| compound | space group | case | experimental value | functional | E_vac − E_VBM [eV] |
|---|---|---|---|---|---|
| tetragonal RbGdTe4 | P4/nbm, tetragonal | (100) surface, film 10.1 angstroms in thickness | - | PBEsol+SOC | 4.50 |
| columbite TiO2 | - | (110) surface, film 3.5 angstroms in thickness | TiO2 (P42/mnm): ionisation energy = 8 eV ((110) face) | r2SCAN+rVV10 | 7.99 |
| tetragonal La2Ni2O5 | P42/m, tetragonal | (101) surface, film 8.3 angstroms in thickness | - | PBEsol+U | 4.53 |
| SrGe2I6 | - | ultrathin sheet | - | GAM | 5.90 |
| SnHgS2 | P-3m1 | (11-20) surface, 7.3 Å film | - | r²SCAN | 5.24 |
| NiV2O6 | Amm2 | (010) surface, 10.7 Å film | - | HSEsol | 8.66 |
| β-UCdO4 | - | (010) surface, film 7.1 angstroms in thickness | - | HSE06 | 7.81 |
| orthorhombic BaZrF6 | Cmme, orthorhombic | (110) surface, film 9.5 angstroms in thickness | - | HSE06 | 9.87 |
| orthorhombic Pb4SnTe5 | Immm, orthorhombic | (100) surface, film 6.8 angstroms in thickness | - | r²SCAN | 4.34 |
| MgSbSe2Br | - | thin (110)-oriented layer, ca. 11 Å thick, in the ordered crystal's own setting, outermost Br sites occupied by I | - | LDA | 5.94 |
| tetragonal CaSiN2 | I-42d, tetragonal | (110) surface, film 5.5 angstroms in thickness | - | r²SCAN | 4.34 |
| monoclinic HfSn2S6 | C2/m, monoclinic | ultrathin sheet, 1-layer slab | - | r2SCAN+D3(BJ) | 6.95 |